Computed values

At the r²SCAN level, N₄SiWZn (space group Pc) shows a formation energy of -0.61 eV per atom.

According to r²SCAN+rVV10, Ag₃Sn₅Bi₂ intermetallic (space group P3̄m1) has a formation energy of 0.03 eV per atom.

According to r²SCAN, BaCu₄N₂ (barium copper nitride) (space group P1̄) (no spin) has a formation energy of -0.14 eV per atom.

At the r²SCAN level, Sr₂La₂O₅ (strontium lanthanum oxide) (space group C2/m) shows a formation energy of -3.33 eV per atom.

According to r²SCAN, ZrMoO₄ (zirconium molybdenum oxide) (space group P2₁/c) has a formation energy of -2.88 eV per atom.

At the r²SCAN level, Ni₄GaAl₂ intermetallic (space group I4/mmm) shows a formation energy of -0.49 eV per atom.

According to r²SCAN, C₂O₂YZr₃ (space group R3̄m) has a formation energy of -1.98 eV per atom.

At the r²SCAN+U level, lithium manganese(III) oxide (LiMnO₂) (space group I4₁/a) shows a formation energy of -2.14 eV per atom. When LiMnO2 (Pmmn) is measured, the formation enthalpy is -839.4 kJ/mol (powder, 300 K).

According to r²SCAN, Ni₅B₃ (nickel boride) (space group Pnma) has a formation energy of -0.27 eV per atom.

According to r²SCAN, AlO₆SrTiY (space group P2₁) has a formation energy of -3.52 eV per atom.

At the r²SCAN+rVV10 level, B₈Ba₄O₂₄SiTi₃ (space group R3̄c) shows a formation energy of -3.05 eV per atom.

At the r²SCAN level, AlFe₄GeSi₄ (space group P4/mmm) shows a formation energy of -0.18 eV per atom.

At the r²SCAN level, LaGa₃O₆ (lanthanum gallium oxide) (space group Pbcn) shows a formation energy of -2.48 eV per atom.

At the r²SCAN+rVV10 level, Ni₂S₂Te (space group P3̄) shows a formation energy of -0.39 eV per atom.

At the r²SCAN level, SrCaCoN2 (space group C2/m) shows a formation energy of -0.71 eV per atom.

At the r²SCAN level, SrHfSnS₅ (strontium hafnium tin sulfide) (space group Pbam) shows a formation energy of -1.46 eV per atom.